formula; symmetry; case; theory; remark; result; measured
ordered TiGe0.25Si1.75; P-1; at 600 K; r2SCAN; -; "median free path (heat carriers) 19 nm; median speed (heat carriers) 4.0 km/s; median lifetime (heat carriers) 4.6 ps"; -
ZnIn2SnP4 (zinc indium tin phosphide); I-42m; -; r2SCAN; signs depend on the cell's orientation; second-harmonic coefficient (d14) 81.3 pm/V; -
double perovskite Ba2NiWO6; -; -; r2SCAN+U; -; "highest phonon frequency 814 cm-1; mean phonon frequency 313 cm-1; Debye temperature of the mean phonon frequency 600 K; widest phonon gap 86 cm-1; zero point energy 58.1 meV/atom; isochoric specific heat at 298 K 0.328 J/(g K)"; -
natroxalate (Na2C2O4); -; -; r2SCAN; without LO-TO splitting; highest zone-center phonon 1658 cm-1; highest zone-centre phonon = 1643 cm⁻¹ (Raman microprobe)
Ba3Y2Cu2PtO10; C2/m; -; r2SCAN; -; isochoric specific heat at 298 K 0.347 J/(g K); -
tetragonal perovskite SrSnO3; -; mobile electrons; r2SCAN+SOC; -; "Seebeck coefficient at 600 K (doping 1e+18 per cm³) -431 μV/K; Seebeck coefficient at 600 K (doping 1e+19 per cm³) -238 μV/K; Seebeck coefficient at 600 K (doping 1e+20 per cm³) -84 μV/K"; -
Ca2Pt3CuSi4 (calcium platinum copper silicide); P-4m2; -; r2SCAN; -; "electron phonon coupling lambda 0.55; three lowest branches share of lambda 36 %; superconducting temperature 1.3 K; superconducting temperature anisotropic 1.4 K; superconducting temperature by McMillan's formula 1.6 K; superconducting temperature by Allen and Dynes formula 1.7 K"; -
CuAl2-type Ta2Ni; I4/mcm; at 600 K; r2SCAN; -; "cubic forces at classical thermal displacements percent of harmonic 15; four phonon percent of heat carrying phonons scattering 10; tunnelling percent of conductivity 1"; -
InGa3Sb4; P-43m; -; r2SCAN+rVV10; -; "mean linear thermal expansion (100 K) 3.6 ppm/K; mean linear thermal expansion (200 K) 5.9 ppm/K; mean linear thermal expansion (300 K) 6.5 ppm/K; mean linear thermal expansion (400 K) 6.7 ppm/K; mean linear thermal expansion (500 K) 6.8 ppm/K; mean linear thermal expansion (700 K) 6.9 ppm/K"; -
InGeSe; R-3m; electrons; r2SCAN+SOC; The undoped crystal's own electrons and holes change the coefficient by 10 μV/K or more up to 10¹⁸ per cm³ at 900 K, and the second set's often at heavier doping and lower temperature too. Those values hang on the gap, and on giving electrons and holes the same relaxation time. r2SCAN usually makes a gap too narrow. HSE06 gives these bands a gap of 0.72 eV; highest power factor over relaxation time (with a coefficient of at least 100 microvolt per K, 600 K) 2.6 ×10¹⁰ W/(m K² s); -
Tl3Sc3PaS8; R-3m; at 300 K; r2SCAN+rVV10; -; "median free path (heat carriers) 7.7 nm; median speed (heat carriers) 1.6 km/s; median lifetime (heat carriers) 5.4 ps"; -
Ca3NiMnO6 (calcium nickel manganese oxide); R-3c; at 600 K; r2SCAN+U; -; "cubic forces at classical thermal displacements percent of harmonic 20; four phonon percent of heat carrying phonons scattering 11; tunnelling percent of conductivity 30"; -